Computed values

Formula & Symmetry & Theory & Remark & ΔH$_f$ [eV atom⁻¹] & experiment \\
\hline
Zn2Hg2SeTe2S & P1 & r²SCAN & doubtful: it includes the strain energy of another functional's geometry & -0.4 & - \\
hexagonal BiSbSi$_3$S$_9$ & P6$_3$ & HSE & - & -0.5 & - \\
orthorhombic Au$_2$CuAgIn$_4$Te$_8$ & Amm2 & MS-PBEl & - & -0.3 & - \\
monoclinic CsTl$_3$K$_4$S$_4$ & Pm & r²SCAN & - & -1.0 & - \\
tetragonal Ta$_2$Ru$_3$IrAl$_2$ & P4mm & r2SCAN+SOC & doubtful: it includes the strain energy of another functional's geometry & -0.7 & - \\
rhombohedral Ca$_4$MgIn$_3$ & R$\bar{3}$m & PBEsol+D3(BJ) & doubtful: it includes the strain energy of another functional's geometry & -0.4 & - \\
rhombohedral Zr$_2$Ti$_4$NbN$_7$ & R$\bar{3}$m & GGA-PBEsol & - & -1.8 & - \\
orthorhombic Ti$_3$MoRh & Cmcm & r²SCAN & - & -0.5 & - \\
orthorhombic calcium metagermanate perovskite & - & HSE & - & -2.3 & CaGeO3 (P-1): formation enthalpy = -1280 kJ/mol, or -2.66 eV/atom (298 K, thermochemical tables) \\
tetragonal NaAgAl$_2$Se$_4$ & I$\bar{4}$ & HSE & - & -1.0 & - \\
tetragonal Au$_3$InSb$_2$ & I4/mmm & MS-B86bl & doubtful: it includes the strain energy of another functional's geometry & -0.1 & - \\
NaAgF2 & R-3m & r²SCAN & - & -2.0 & - \\